Calculated properties

PBEsol gives rock-salt SrSe (biaxial ε_∥ = +2%, (001) plane) a directional harmonic mean hole mass ⟨1/m_h*⟩⁻¹ of 0.411 m_e, a ΔE vs. the undeformed cell of 7.821 meV atom⁻¹ and a ⟨σ_∥⟩ (tension positive) of 2.056 GPa. GFN1-xTB (tight binding) gives TiSi4C5 (R3m) (at 2 gigapascals) a directional harmonic mean hole mass ⟨1/m_h*⟩⁻¹ of 1.180 m_e. LDA gives RuGa3 (P42/mnm) a directional harmonic mean hole mass ⟨1/m_h*⟩⁻¹ of 0.268 m_e. r2SCAN+rVV10 predicts that half-Heusler TiCoSb (F-43m) has a directional harmonic mean hole mass ⟨1/m_h*⟩⁻¹ of 0.712 m_e. As measured, it has a hole mass of 1.9 m_e (half-Heusler C1b, single crystal, heavy holes, ARPES). PBE gives Ruddlesden-Popper Sr2SnO4 (I4/mmm) (biaxial ε_∥ = -1.2%, (100) plane) a directional harmonic mean hole mass ⟨1/m_h*⟩⁻¹ of 1.391 m_e, a ΔE vs. the undeformed cell of 3.484 meV atom⁻¹ and a ⟨σ_∥⟩ (tension positive) of -3.027 GPa. GLLB-SC predicts that TiGeSi4N8 (F-43m) (remark: doubtful) has a directional harmonic mean hole mass ⟨1/m_h*⟩⁻¹ of 1.048 m_e. r2SCAN gives BAl3N4 (Cm) a directional harmonic mean hole mass ⟨1/m_h*⟩⁻¹ of 0.815 m_e. PBE gives Pb3ZrTi2O9 (Pm) (-1.5% axial strain along [010] at fixed cross-section) (remark: doubtful) a directional harmonic mean hole mass ⟨1/m_h*⟩⁻¹ of 0.510 m_e. PBE+rVV10L gives TiMn3O6 (R3) a directional harmonic mean hole mass ⟨1/m_h*⟩⁻¹ of 1.110 m_e and a largest local spin magnetic moment μ_spin of 4.119 μB. PBE predicts that wurtzite SiC (biaxially strained by +2.4% in the (10-10) plane, cell otherwise fixed) has a directional harmonic mean hole mass ⟨1/m_h*⟩⁻¹ of 0.643 m_e. Measurements on unstrained SiC (α, hexagonal, P63mc) find a hole mass of 1 m_e. PBEsol gives Cs2Au2Zr2PN3 (Fmm2) a directional harmonic mean hole mass ⟨1/m_h*⟩⁻¹ of 0.335 m_e. PBEsol predicts that scheelite-type ZrGeO4 (remark: doubtful) has a directional harmonic mean hole mass ⟨1/m_h*⟩⁻¹ of 1.422 m_e. PBE gives HfTiO4 (P-4m2) (remark: doubtful) a directional harmonic mean hole mass ⟨1/m_h*⟩⁻¹ of 1.255 m_e. GLLB-SC predicts that GaAl5P6 (Cm) (+2% biaxial strain in the (100) plane) has a directional harmonic mean hole mass ⟨1/m_h*⟩⁻¹ of 0.384 m_e. PBE gives MgZnSSe (P3m1) a directional harmonic mean hole mass ⟨1/m_h*⟩⁻¹ of 0.461 m_e. PBE predicts that Hg2MgZn3Se6 (Cm) has a directional harmonic mean hole mass ⟨1/m_h*⟩⁻¹ of 0.166 m_e and a total energy with respect to the P1 configuration with 50% unlike-atom pairs of -0.038 meV atom⁻¹. PBE gives BaSrTi2O6 (P4/mmm) (+2% axial strain along [110] at fixed cross-section) (remark: doubtful) a directional harmonic mean hole mass ⟨1/m_h*⟩⁻¹ of 1.210 m_e. PBEsol gives HfZr2GeO8 (P-4m2) a directional harmonic mean hole mass ⟨1/m_h*⟩⁻¹ of 1.314 m_e. PBE+D3(BJ) predicts that SiGe3N4O2 (P1) (remark: doubtful) has a directional harmonic mean hole mass ⟨1/m_h*⟩⁻¹ of 2.532 m_e. LDA gives GeSi2N4 (Cc) (-0.5% [010] uniaxial strain) (remark: doubtful) a directional harmonic mean hole mass ⟨1/m_h*⟩⁻¹ of 1.439 m_e. PBE+D3 predicts that MgZnAl4O8 (Cm) (-1.5% biaxial strain in the (001) plane) (remark: doubtful) has a directional harmonic mean hole mass ⟨1/m_h*⟩⁻¹ of 3.096 m_e. PBE predicts that Ag2PtF6 (P-3m1) (remark: doubtful) has a directional harmonic mean hole mass ⟨1/m_h*⟩⁻¹ of 7.299 m_e. r2SCAN gives Ga5AlP4As2 (Cm) a directional harmonic mean hole mass ⟨1/m_h*⟩⁻¹ of 0.222 m_e. PBE+D3(BJ) predicts that MgAl2S2Se2 (R-3m) (-2.4% biaxial strain in the (0001) plane, other dimensions held) has a directional harmonic mean hole mass ⟨1/m_h*⟩⁻¹ of 0.884 m_e, a ΔE vs. the undeformed cell of 11.21 meV atom⁻¹ and a ⟨σ_∥⟩ (tension positive) of -3.495 GPa.